Calculations on Al₉CuAg₂ in P4/mmm, tetragonal (+1.6% biaxial strain in the (001) plane) with PET-OMat-S (machine-learned potential) yield a volume of 16.5 Å^3/atom.
With SevenNet-0 (machine-learned potential), we obtain for Sn₂CdTlBa₄ in R-3m, rhombohedral a volume of 39.0 Å^3/atom.
With MACE-MPA-0+D3(BJ) (machine-learned potential), we obtain for MoW₃S₂Se₆ in Pm, monoclinic (+3% uniaxial strain along [010]) a volume of 20.4 Å^3/atom.
With MACE-MPA-0 (machine-learned potential), we obtain for Mg₄CuAs₃ in P-6m2, hexagonal a volume of 21.6 Å^3/atom.
With DFT (PBEsol), we obtain for Ni₇PdCoFe₃ in Pmm2, orthorhombic (+1.5% biaxial strain in the (001) plane) a volume of 11.1 Å^3/atom.
With DFT (r2SCAN), we obtain for Ta2Nb2TiMoN6 in P-6 a volume of 11.1 Å^3/atom.
Calculations on Cu2InAlSe4 in P-3m1 with DFT (PBE) yield a volume of 24.9 Å^3/atom.
Calculations on Mo₃TaSe₈ in P-6m2, hexagonal (+1.6% biaxial strain in the (0001) plane) with GFN1-xTB (tight binding) yield a volume of 20.4 Å^3/atom.
With DFT (PBEsol), we obtain for Ga₄TiSr in P6/mmm, hexagonal a volume of 20.2 Å^3/atom.
With DFT-LDA, we obtain for FeSi-type ruthenium monosilicide a volume of 12.8 Å^3/atom.
With SevenNet-l3i5 (machine-learned potential), we obtain for SrRuO3 in I4/mcm a volume of 12.6 Å^3/atom. As measured, SrRuO3 (Pnma) has a volume of 12.08 Å³/atom (diffraction).
Calculations on PbGe in F-43m, cubic (+2.25% biaxial strain in the (110) plane) with DFT (r2SCAN) yield a volume of 33.2 Å^3/atom.
Calculations on Sn₃Si in P3m1, trigonal (-1% biaxial strain in the (0001) plane) with SevenNet-0 (machine-learned potential) yield a volume of 31.5 Å^3/atom.
With DFT (PBE), we obtain for Li2MnF6 in P-31c (spins alternating (0001) planes) a volume of 10.8 Å^3/atom. Experimentally, Li2MnF6 (P-3m1) has a volume of 10.44 Å³/atom (diffraction).
Calculations on Pb₂RbI₅ in I4/mcm, tetragonal (+2.25% biaxial strain in the (110) plane) with PET-MAD-S 1.6 (machine-learned potential) yield a volume of 42.1 Å^3/atom.
Calculations on SrCaHfRuO6 in I-4 with MACE-MPA-0 (machine-learned potential) yield a volume of 12.9 Å^3/atom.
With MACE-MPA-0 (machine-learned potential), we obtain for PtZrAs₂Cl₂ in P2/m, monoclinic a volume of 23.1 Å^3/atom.
With PBE+U, we obtain for FeLi₂Na₃F₈ in R-3m, rhombohedral a volume of 12.9 Å^3/atom.
With DFT (PBE), we obtain for fcc palladium a volume of 15.3 Å^3/atom. In the lab, Pd (Fm-3m) shows a volume of 14.71 Å³/atom (diffraction).
With PBE+D3(BJ), we obtain for GaAgOSe in Pmm2, orthorhombic (at 2 GPa) a volume of 17.6 Å^3/atom.
With DFT-LDA, we obtain for rhombohedral KAsF6 in R-3 a volume of 12.3 Å^3/atom. Experiment gives KAsF6 (R-3) a volume of 14.17 Å³/atom (291 K, diffraction).
With DFT (PBEsol), we obtain for GeSi₃C₃Sn in Cm, monoclinic (+3% uniaxial strain along [100]) a volume of 14.1 Å^3/atom.
With DFT (PBEsol), we obtain for Ni₂PdFe₃ in C2/m, monoclinic (-2% biaxial strain in the (001) plane) a volume of 11.4 Å^3/atom.
With DFT (PBEsol), we obtain for CdZnSe2 in R3m a volume of 25.2 Å^3/atom.
With SevenNet-0 (machine-learned potential), we obtain for ZrNbPb₂O₆ in P4/mmm, tetragonal a volume of 14.4 Å^3/atom.
With DFT (PBEsol), we obtain for GeBiSbSe4 in I-4m2 a volume of 26.0 Å^3/atom.
With DFT (r2SCAN), we obtain for Zr₂Pb₃O₇ in I4/mmm, tetragonal (at 3 GPa) a volume of 14.9 Å^3/atom.
Calculations on Ti₂LaKO₆ in Amm2, orthorhombic with DFT (r2SCAN) yield a volume of 12.0 Å^3/atom.
Calculations on wurtzite aluminum phosphide with GFN1-xTB (tight binding) yield a volume of 21.5 Å^3/atom.
Calculations on Co₃FeTm₂Ge₄ in P-4m2, tetragonal with DFT (PBE) yield a volume of 15.6 Å^3/atom.
Calculations on Zn₃Cd₃SSe₅ in P3m1, trigonal with optB88-vdW yield a volume of 26.2 Å^3/atom.
With PET-OMat-S (machine-learned potential), we obtain for CdGa₂Se₄ (cadmium gallium selenide) in C2, monoclinic a volume of 27.1 Å^3/atom. Experimentally, CdGa2Se4 (I-4) has a volume of 25.28 Å³/atom (diffraction).